r2SCAN+rVV10 predicts that the (110) chalcopyrite lithium gallium selenide surface has a surface energy per unit area of 0.6 J m⁻².
HSE06 hybrid DFT predicts that Ca3GdAgPd11O16 (space group Cm) has a calculated VBM–CBM gap of 0.6 eV.
r2SCANh gives hexagonal ZnWN2 (space group P63/mmc) a net spin moment of 0.0 μ_B/atom.
r2SCAN meta-GGA gives ZrTi3N4 (space group Cmmm) a net spin moment of 0.0 μ_B/atom.
DFT (PBEsol) gives the (100) tetragonal Nb2MoO3 surface (space group P4/mmm) a surface energy per unit area of 1.7 J m⁻².
DFT (PBEsol) predicts that trigonal Nb4Al4Si2C9 (space group P-3m1) has a K0 of 231 GPa.
r2SCAN meta-GGA predicts that wolframite InTaO4 (space group P2/c) (remark: without LO-TO splitting) has a maximum zone-center phonon frequency (no LO-TO splitting) of 820 cm⁻¹. Experiment gives InTaO4 (P2/c) a highest zone-centre phonon of 829 cm⁻¹ (powder, Raman scattering).
DFT (PBEsol) predicts that hexagonal UMg15Hf15VB64 (space group P6/mmm) has a density ρ of 7.15 g cm⁻³, a ΔE vs. competing phases of 58 meV/atom and an electronic density of states at the Fermi level N(EF) of 0.22 per eV per atom.
r2SCAN+U+rVV10 gives Ni2(Se2O7)(SeO4) (space group Amm2) a K0 of 56 GPa.
r2SCAN meta-GGA gives the (2-1-11) trigonal Ti6ON2 surface (space group P-31m) a surface energy per unit area of 1.9 J m⁻².
r2SCAN meta-GGA predicts that monoclinic Fe5As2Te2 (space group C2/m) has a net spin moment of 1.5 μ_B/atom.
r2SCAN meta-GGA gives H_i in monoclinic Zr3NbP8 (space group Pm) a binding energy of a single interstitial H atom of -1.15 eV, a ΔV_rel(H_i) of 6.4 Å^3 and a net cell magnetic moment change ΔM for one added H atom of 0.00 μ_B.